Simulation summary

We ran GFN1-xTB (tight binding) on Ga4P3Sb (Amm2) (on the lattice of Ga4P3As) (remark: without LO-TO splitting) and found that its highest phonon wavenumber at q = 0 (without LO–TO splitting) is 339 cm⁻¹.
When NNb (Fm-3m) is measured, the volume is 10.50 Å³/atom (diffraction). When NNb (Fm-3m) is calculated with PBE, the cell volume per atom is 10.8 Å³ per atom.
We ran LDA on HfO₄Si (Cmmm) and found that its calculated lowest direct bandgap is 1.668 eV.
We ran r²SCAN on GePt₃RuSi₃ (Pm) and found that its DOS within ~0.2 eV of EF is 0.189 states/eV per atom.
Experiment gives GaSb (F-43m) a highest zone-centre phonon of 226 cm⁻¹ (by Raman scattering, on a bulk sample). We ran PBEsol on zinc-blende GaSb (F-43m) (-1.6% uniaxial strain along [001]) (remark: without LO-TO splitting) and found that its highest phonon wavenumber at q = 0 (without LO–TO splitting) is 225 cm⁻¹.
We ran PBE on Ni₆Pt₁₅Ti₇ (P-3m1) and found that its formation energy is -0.75 eV per atom.
When fcc Ca (Fm-3m) is calculated with PBE, the DOS within ~0.2 eV of EF is 1.286 states/eV per atom, the orientationally averaged unscreened plasma frequency is 4.583 eV and the orientation-averaged ρλ product is 11.50 10⁻¹⁶ Ω m².
In the lab, O2Sn (tetragonal, P42/mnm) shows a band gap of 3.6 eV. When O₂Sn (P6₂22) is calculated with B3LYP, the calculated bandgap energy is 3.91 eV.
When Ba2TiSnO6 (P4/mmm) (-2% biaxial strain in the (110) plane) is calculated with r²SCAN, the cell volume per atom is 13.1 Å³ per atom.
Experiment gives AsGa2P (alloy, F-43m) a band gap of 2.0 eV (300 K). We ran HSE06@PBE on AsGa₂P (Cm) and found that its calculated bandgap energy is 1.76 eV.
When Se₂Si (P6₃/mmc) is calculated with PBE (remark: doubtful), the DOS within ~0.4 eV of EF is 0.807 states/eV per atom.
When BrSbZn₂ (R3m) is calculated with LDA, the C33 is 52.51 GPa and the C44 is 9.93 GPa.